First-principles data

Task: estimate the r2SCAN meta-GGA result for CuSc2TaN4 (C2/m).
Answer: V/N 12 Å³/atom

Task: estimate the PBEsol+DMFT at 600 K with a fixed double counting, paramagnetic result for Fe2AsP (P21/m) (double counting: fixed, kelvin: 600).
Answer: charge gap of the paramagnetic DMFT solution 0.0 eV, DMFT quasiparticle mass enhancement m*/m_b 1.82, coefficient of the T-linear electronic heat capacity per formula unit in DMFT 21.4 mJ/(mol K²), maximum persistent local moment μ_loc (one Cartesian component, paramagnetic DMFT) 0.52 μB and largest instantaneous local magnetic moment along one axis from DMFT 1.75 μB

Task: estimate the r2SCAN meta-GGA result for TaV4N5 (P-6m2).
Answer: modulus of rigidity (G) 265 GPa and Young's modulus (Y) 636 GPa

Task: estimate the r2SCAN meta-GGA result for LaZnO2 (C2/m).
Answer: E_form -2.5 eV atom⁻¹

Q: What does r2SCAN+DMFT at 600 K with a fixed double counting, paramagnetic give for RhPdSn (Pnma)?
A: The charge gap of the paramagnetic DMFT solution is 0.0 eV, the DMFT quasiparticle mass enhancement m*/m_b is 1.11, the coefficient of the T-linear electronic heat capacity per formula unit in DMFT is 3.9 mJ/(mol K²), the largest instantaneous local magnetic moment along one axis from DMFT is 1.14 μB and the maximum persistent local moment μ_loc (one Cartesian component, paramagnetic DMFT) is 0.07 μB.

Task: estimate the r2SCAN meta-GGA result for the (110) surface plane of Hf9Zn7 (Pm-3m).
Answer: γ_surf 1.8 J/m²

Q: What does DFT (PBEsol) give for Ti3Mn2FeN (Fd-3m)?
A: The theoretical band gap is 0.0 eV.

Task: estimate the HSE06 hybrid DFT result for ZrVO3 (R3c).
Answer: HSE06-calculated average altermagnetic (AM) splitting of opposite-spin bands 0.021 eV

Q: What does r2SCAN meta-GGA give for Rb2LiNbO4 (Cmc21)?
A: The V/N is 19 Å³/atom.

Task: estimate the r2SCAN+rVV10 result for Sc3TiMnP5 (R-3m) (remark: the magnetic order is undecided).
Answer: net magnetization 0.2 μB per atom

Task: estimate the the RPA on a second structure type (on r2SCAN's orbitals) result for gamma-silver monoiodide (type: rock salt).
Answer: relative energy of the rocksalt phase in the random-phase approximation 21 meV per atom

Task: estimate the r2SCAN meta-GGA result for the (112) surface plane of ScFe2Ir4Zn (P4/mmm).
Answer: work function Φ 4.6 eV

Q: What does r2SCAN+rVV10 give for β-silver(I) iodate?
A: The mass density is 6.24 g/cm3, the E_compound − E_competing phases is -53 meV per atom and the energy of cohesion is 3.00 eV atom⁻¹.
In the lab, AgIO3 (orthorhombic, Pca21) shows a density of 5.89 g/cm³.

Q: What does r2SCAN+rVV10 give for BiInS2 (P21/m)?
A: The V/N is 26 Å³/atom.

Q: What does r2SCAN meta-GGA give for La3Sn (Cmcm)?
A: The mass density is 6.89 g/cm3, the E_compound − E_competing phases is 15 meV per atom, the energy of cohesion is 4.29 eV atom⁻¹ and the DOS at the Fermi level is 1.06 per eV per atom.

Q: What does r2SCAN+U give for NiWO4 (P2/c)?
A: The V/N is 11 Å³/atom.
When it is measured, the volume is 10.65 Å³/atom (diffraction).

Q: What does r2SCAN meta-GGA give for VMoC (Pmn21)?
A: The net magnetization is 0.0 μB per atom.

Q: What does r2SCAN meta-GGA give for Hf3WN6 (Pcca)?
A: The V/N is 12 Å³/atom.

Task: estimate the r2SCAN meta-GGA result for Y3WN5 (C2/m).
Answer: E_form -1.4 eV atom⁻¹

Q: What does HSEsol give for Sr2YbSi3O9 (C2/c)?
A: The E_form is -3.2 eV atom⁻¹.

Task: estimate the r2SCAN+U result for diiron trioxide (P1).
Answer: V/N 11 Å³/atom
Experiment gives Fe2O3 (R-3c) a volume of 10.09 Å³/atom (diffraction).

Task: estimate the a learned potential, on a structure that the potential relaxed and DFT didn't result for NaSnS (P-3m1).
Answer: volume of the MLFF-optimized structure without DFT optimization 28.47 Å³/atom, MLIP formation energy (MLIP-relaxed structure, no DFT relaxation) -0.786 eV atom⁻¹ and energy relative to competing phases from a machine-learning potential, on a geometry optimized with the potential but not with DFT 86 meV per atom

Task: estimate the r2SCAN+U result for BiFe2TaO8 (Imm2).
Answer: largest local moment 4.00 μB, saturation magnetization 0.00 T and energy by which FM order is favored over the best competing order -89.9 meV per magnetic atom

Task: estimate the r2SCAN+rVV10 result for Hg2Zn3Te5 (P3221).
Answer: mass density 7.46 g/cm3, E_compound − E_competing phases 101 meV per atom and energy of cohesion 2.19 eV atom⁻¹

Q: What does HSE06 hybrid DFT give for NaTi2Ge2NOF18 (P1)?
A: The theoretical direct gap E_g^dir is 4.97 eV.

Task: estimate the r2SCAN+rVV10 result for Cu2Sn3SiN4 (P21).
Answer: mass density 5.09 g/cm3, E_compound − E_competing phases 163 meV per atom, energy of cohesion 4.43 eV atom⁻¹ and DOS at the Fermi level 0.24 per eV per atom

Q: What does r2SCAN meta-GGA give for Cu7Fe10TcO24 (C2/m)?
A: The modulus of rigidity (G) is 61 GPa and the Young's modulus (Y) is 165 GPa.

Q: What does r2SCAN meta-GGA give for Zr2WN4 (Cmmm)?
A: The mass density is 7.90 g/cm3, the energy of cohesion is 6.77 eV atom⁻¹ and the DOS at the Fermi level is 0.36 per eV per atom.

Task: estimate the r2SCAN meta-GGA result for Sr6Ge (C2/m).
Answer: E_form -0.3 eV atom⁻¹

Q: What does r2SCAN meta-GGA give for ThCrSiN (P4/nmm)?
A: The E_form is -0.9 eV atom⁻¹.

Q: What does r2SCAN+U give for TiW2O6 (Pnnm)?
A: The V/N is 11 Å³/atom.

Q: What does HSE06 hybrid DFT give for Fe4Al2O9 (P-3c1)?
A: The theoretical direct gap E_g^dir is 3.46 eV, the mass density is 4.89 g/cm3 and the E_compound − E_competing phases is 34 meV per atom.